DFT results

- orthorhombic GaAl$_2$BAs$_4$ (space group Pmm2): GFN1-xTB (tight binding) Debye temperature from elastic constants 346.7 K
- tetragonal ScPt$_2$Zn (space group I4/mmm), -0.75% uniaxial strain along [100]: MACE-MPA-0 (machine-learned potential) lowest optical phonon frequency at Γ (imaginary shown as negative) 89.37 cm^-1
- tetragonal Ba$_2$SrAu (space group P4/mmm): r2SCAN+SOC density of states within about 0.2 eV of the Fermi energy 1.000 states/eV per atom, mean carrier speed at the Fermi energy 3.163 10⁵ m/s
- CsRbPdH4 (space group Pmmm): HSE06 lowest optical phonon frequency at Γ (imaginary shown as negative) 48.27 cm^-1
- Na2PdH6 (space group Fm-3m), +1% uniaxial strain along [001]: r2SCAN+D3(BJ) (remark: without LO-TO splitting) maximum zone-center phonon frequency (no LO-TO splitting) 2012 cm^-1
- Ti3W3Al2C4 (space group P-3m1): r2SCAN+SOC density of states within about 0.4 eV of the Fermi energy 0.413 states/eV per atom
- rhombohedral ordered Ge$_{2.5}$Si$_{1.5}$C (space group R3m): LDA (remark: doubtful: it includes the strain energy of another functional's geometry) heat of formation 0.46 eV/atom
- In2Ga3P4Sb (space group R3m): r²SCAN average volume per atom 24.1 Å³/atom
- orthorhombic Bi$_2$O$_2$S (space group Pnnm), -0.5% uniaxial strain along [001]: HSE06 length of lattice vector a 3.920 angstrom, cell parameter along the b axis 11.94 angstrom, c 3.816 angstrom, ρ 8.966 g/cm^3, mean nearest-neighbour distance 2.352 angstrom, min. S–1NN distance 2.982 angstrom [experiment: Bi2O2S (Pnnm): a = 3.874 Å (X-ray diffraction, on the paper's own axes)]
- tetragonal Rb$_2$NaZnF$_6$ (space group I4/mmm), on the lattice of K2NaZnF6: HSE06 lowest optical phonon frequency at Γ (imaginary shown as negative) -434.1 cm^-1
- tetragonal TiNbCN (space group P4mm): PBEsol single-crystal elastic constant C33 682.9 GPa, single-crystal elastic constant C44 158.5 GPa, ν$_H$ 0.236, longitudinal sound speed in the polycrystalline material 9.139 km/s, transverse sound velocity v$_t$ of the polycrystalline aggregate 5.372 km/s, Debye temperature from elastic constants 816.6 K [experiment: TiNbCN (alloy, Fm-3m): Poisson's ratio 0.22 (sound velocity)]
- TiNi5Al4 (space group P4/mmm): r2SCAN+rVV10 density of states within about 0.2 eV of the Fermi energy 0.622 states/eV per atom
- NiAs-type SnCu, -2.4% biaxial strain in the (10-10) plane: PET-OMAD-S (machine-learned potential) lowest optical phonon frequency at Γ (imaginary shown as negative) 120.1 cm^-1
- monoclinic BaAu$_2$Sn$_2$ (space group P2$_1$/m): PET-OMat-S (machine-learned potential) lowest optical phonon frequency at Γ (imaginary shown as negative) 23.99 cm^-1
- tetragonal In$_2$Te$_5$ (space group I4/m), -4.5% biaxial strain in the (001) plane, other dimensions held: r²SCAN mean nearest-neighbour distance 2.848 angstrom, min. In–1NN distance 2.820 angstrom, first-shell In bond distance (max.) 2.820 angstrom
- rhombohedral AgAlS$_2$ (space group R-3m): DD-RSH-CAM calculated band-gap energy 3.10 eV [experiment: AgAlS2 (chalcopyrite, I-42d): band gap 3.13 eV]
- monoclinic CsKH$_2$S$_2$ (space group Pm), -2% biaxial strain in the (100) plane: r²SCAN length of lattice vector a 4.661 angstrom, cell parameter along the b axis 5.235 angstrom, c 6.868 angstrom, ρ 2.420 g/cm^3, mean nearest-neighbour distance 1.893 angstrom, min. S–1NN distance 1.344 angstrom
- hexagonal Ba$_2$NI (space group P6$_3$/mmc), at 0.5 GPa: rev-vdW-DF2 calculated band-gap energy 1.30 eV
- tetragonal Sc$_3$Ni$_2$Hg (space group P4/mmm): LDA (VWN) calculated band-gap energy 0.00 eV
- W3Te4 (space group P63/m), +3% uniaxial strain along [1-100]: PBEsol density of states within about 0.4 eV of the Fermi energy 0.585 states/eV per atom, strain-induced change in total energy 5.351 meV/atom, uniaxial tensile stress (negative in compression) 2.299 GPa
- orthorhombic CaLa$_2$Al$_2$ (space group Cmmm): mBEEF density of states within about 0.2 eV of the Fermi energy 1.165 states/eV per atom
- orthorhombic RbLiCu$_2$Br$_4$ (space group I222): LDA (remark: doubtful: it includes the strain energy of another functional's geometry) heat of formation -1.10 eV/atom
- trigonal VHf$_2$S$_3$Se$_3$ (space group P3m1): r2SCAN+rVV10 average volume per atom 22.3 Å³/atom
- ScZrN (space group P-6m2): HSEsol calculated band-gap energy 0.00 eV